DFT results

Task: estimate the HSE06 result for Nb₂Cs₃AsSe₁₁ (Cc, #9).
Answer: calculated band gap 2.0 eV

Task: estimate the HSEsol result for CTGS (P321, #150).
Answer: volume 12 Å³ per atom
Experiment gives it a volume of 12.34 Å³/atom (293 K, diffraction).

Task: estimate the BEEF-vdW result for IrEuGe₃ (I4mm, #107).
Answer: volume 20 Å³ per atom

Task: estimate the BEEF-vdW result for CsCl-type RuSc.
Answer: energy of formation -0.6 eV per atom
In experiments on RuSc (Pm-3m), the formation enthalpy is -89 kJ/mol, or -0.461 eV per atom (give or take 0.023, by direct synthesis calorimetry).